DFT results

[isotropic Eliashberg theory in r2SCAN] OY (R-3m, #166): superconducting critical temperature Tc from the isotropic Eliashberg equations = 0.0 K
[isotropic Eliashberg theory in r2SCAN] O7Sc8 (R-3m, #166): superconducting critical temperature Tc from the isotropic Eliashberg equations = 15.8 K
[isotropic Eliashberg theory in PBEsol] N8TaZr7 (Fm-3m, #225): superconducting critical temperature Tc from the isotropic Eliashberg equations = 11.0 K
[isotropic Eliashberg theory in r2SCAN] N2ScZr (P4/mmm, #123): superconducting critical temperature Tc from the isotropic Eliashberg equations = 3.7 K
[isotropic Eliashberg theory in r2SCAN] cubic NZr, spin-orbit: if heavy: superconducting critical temperature Tc from the isotropic Eliashberg equations = 13.6 K [lab value: superconducting temperature 10 K]
[isotropic Eliashberg theory in r2SCAN] C3N2Nb2Ti3 (P6_3mc, #186): superconducting critical temperature Tc from the isotropic Eliashberg equations = 4.9 K
[isotropic Eliashberg theory in r2SCAN] Al4MgN10Ti5 (P3m1, #156), spin-orbit: if heavy: superconducting critical temperature Tc from the isotropic Eliashberg equations = 18.4 K
[isotropic Eliashberg theory in r2SCAN] ordered Zr0.75Ti0.25N (P-3m1, #164): superconducting critical temperature Tc from the isotropic Eliashberg equations = 0.0 K
[isotropic Eliashberg theory in r2SCAN] C14 Laves phase ScTc2 (P6_3/mmc, #194): superconducting critical temperature Tc from the isotropic Eliashberg equations = 18.4 K [lab value: superconducting temperature 10.9 K]
[isotropic Eliashberg theory in PBEsol] Al7Li (Fm-3m, #225): superconducting critical temperature Tc from the isotropic Eliashberg equations = 0.6 K
[isotropic Eliashberg theory in r2SCAN] Ir4Si5 (P21/m): superconducting critical temperature Tc from the isotropic Eliashberg equations = 0.0 K
[isotropic Eliashberg theory in PBEsol] InLa6Mg (Fm-3m, #225): superconducting critical temperature Tc from the isotropic Eliashberg equations = 6.3 K
[isotropic Eliashberg theory in r2SCAN] N12Zr11 (P-3m1, #164), spin-orbit: if heavy: superconducting critical temperature Tc from the isotropic Eliashberg equations = 9.1 K
[isotropic Eliashberg theory in r2SCAN] Mo3Si3Tc2 (Fmmm, #69): superconducting critical temperature Tc from the isotropic Eliashberg equations = 8.3 K
[isotropic Eliashberg theory in r2SCAN] AlTb3 (P6_3/mmc, #194): superconducting critical temperature Tc from the isotropic Eliashberg equations = 4.6 K
[isotropic Eliashberg theory in PBEsol] N4NbTi3 (I4/mmm, #139): superconducting critical temperature Tc from the isotropic Eliashberg equations = 17.7 K